ZrSi2CGe2 (P3m1) by PW91 → density of states within about 0.2 eV of the Fermi level 0.474 states/eV per atom
selenium (P3₁21), -2.4% biaxial strain parallel to (0001) by PBE+D3(BJ) → volume 23 Å³/atom [measured: unstrained Se (P3121): volume 27.26 Å³/atom (diffraction)]